First-principles data

Crystal & Symmetry & Method & Result & measured \\
\hline
NiCO3 & R-3c & r2SCAN0 & length of lattice vector a 4.575 Å; cell length c 14.661 Å & a = 4.612, c = 14.735 Å (calcite type) \\
B20 MnSi & P213 & DFT (LDA) & length of lattice vector a 4.429 Å & a = 4.558 Å (cubic B20, X-ray diffraction) \\
ScCu₂ & I4/mmm & PBE+D3 & length of lattice vector a 3.246 Å; cell length c 8.240 Å & - \\
Cs₃Bi₂I₆Cl₃ & P3̄m1 & DFT-r2SCAN & length of lattice vector a 8.340 Å; cell length c 10.106 Å & a = 8.244, c = 10.034 Å (trigonal layered <111> halide perovskite, 300 K, synchrotron powder XRD refinement) \\